{"compound": "CuVO3", "space_group": "Im-3", "system": "-3% biaxial strain in the (001) plane", "method": "SevenNet-l3i5 (machine-learned potential)", "energy relative to the unstrained cell [meV/atom]": 14.47, "mean in-plane stress, positive in tension [GPa]": -9.598}
{"compound": "ordered CdSe₀.₅S₀.₅", "space_group": "Pmc2₁", "method": "rSCAN", "volume [Å³/atom]": 27.1}
{"compound": "Co2Pd2Ni3", "space_group": "Imm2", "method": "PBEsol", "volume [Å³/atom]": 11.7}
{"compound": "Ca₂Ga₂O₅", "space_group": "Ima2", "system": "[010] axis strained uniaxially by -2.4%", "method": "mBJ", "theoretical smallest direct gap [eV]": 4.516}
{"compound": "MnCo2Pd8", "space_group": "C2/m", "method": "MACE-MPA-0 (machine-learned potential)", "bulk modulus [GPa]": 158}
{"compound": "Ti4NbN4", "space_group": "I4/m", "method": "PBEsol", "formation energy [eV/atom]": -1.72}
{"compound": "ordered Sr₂Mg₀.₅Zn₀.₅Sb₂", "space_group": "Cm", "system": "-0.75% equibiaxial strain in (001)", "method": "PET-OMAD-S (machine-learned potential)", "volume [Å³/atom]": 31.9}
{"compound": "YRu₂Zn₃", "space_group": "P6/mmm", "method": "PBEsol+SOC", "density of states within about 0.2 eV of the Fermi level [states/eV per atom]": 0.751}
{"compound": "Ti4AlN3", "space_group": "P63/mmc", "system": "-2.4% biaxial strain in the (0001) plane", "method": "PBEsol", "volume [Å³/atom]": 10.7, "measured": "unstrained Ti4AlN3 (P63/mmc): volume 11.33 Å³/atom (diffraction)"}
{"compound": "Ti₂Fe₂RhNiAl₂", "space_group": "P4̄m2", "method": "HSE06", "theoretical band gap [eV]": 0.00}
{"compound": "TiAgAl", "space_group": "P6₃/mmc", "method": "optB88-vdW", "remark": "without LO-TO splitting", "highest zone-center phonon frequency [cm-1]": 295}
{"compound": "GeAs₄STe₆", "space_group": "P3̄m1", "system": "+1.5% equibiaxial strain in (0001)", "method": "HSE06", "theoretical smallest direct gap [eV]": 0.571}